DFT results

We ran HSEsol on Pb₂ZrTiO₆ (No. 25) (P = 15 GPa) (remark: doubtful: the result may have an error that comes from the set-up or the analysis) and found that its calculated band gap is 3.38 eV. We ran HSE06@PBE on YGa₂Al₃N₆ (No. 8) and found that its calculated band gap is 3.70 eV. When ScGaN₂ (No. 156) (with the lattice vectors of InGaN₂) is calculated with DFT (PBE), the calculated band gap is 1.91 eV. When W₂MoSi₆ (No. 21) (P = 10 GPa) is calculated with HSE06 hybrid DFT, the calculated band gap is 0.34 eV. We ran DFT (PBE) on CaTiO₃ (No. 160) and found that its calculated band gap is 2.36 eV. In the lab, CaTiO3 (Pnma) shows a band gap of 3.62 eV. We ran HSE06@PBE on ZnIn₂Se₄ (No. 5) and found that its calculated band gap is 1.82 eV. Experiment gives ZnIn2Se4 (defect chalcopyrite, I-4) a band gap of 1.82 eV (298 K). We ran GW (G0W0@PBE) on ZnTe (F-43m) and found that its calculated band gap is 1.75 eV. When it is measured, the band gap is 2.2 eV (sphalerite). When LaLuAl₂O₆ (No. 44) is calculated with HSE06@PBE, the calculated band gap is 6.43 eV. We ran PBE0@PBE on Y4Ga3AlN8 (P-4) and found that its calculated band gap is 3.67 eV. We ran vdW-DF-C09 on HfZrW2Mo2 (Imm2) (+1.5% biaxial strain in the (001) plane) and found that its calculated band gap is 0.00 eV. When SrScGa₈ (No. 12) is calculated with optB86b-vdW, the calculated band gap is 0.00 eV. We ran DFT (PBE) on In2Al4N5P (P3m1) (+1% biaxial strain in the (0001) plane, other dimensions held) and found that its calculated band gap is 0.00 eV. When AlTaO₄ (No. 12) ((001) biaxial strain, ε∥ = -3.6%, ε⊥ = 0) is calculated with DFT (PBEsol), the calculated band gap is 4.13 eV. When InAlP₂ (No. 160) is calculated with HSE03, the calculated band gap is 1.71 eV. In experiments on Al0.5In0.5P (alloy, F-43m), the smallest direct gap is 2.69 eV (film, 5 K). We ran rev-vdW-DF2 on MoSSe (No. 156) and found that its calculated band gap is 0.00 eV. Experiment gives MoSSe (Janus 1H monolayer, P3m1) an optical gap of 1.75 eV (monolayer, 77 K, photoluminescence). We ran GLLB-SC on ZrSi₃O₈ (No. 143) and found that its calculated band gap is 8.94 eV.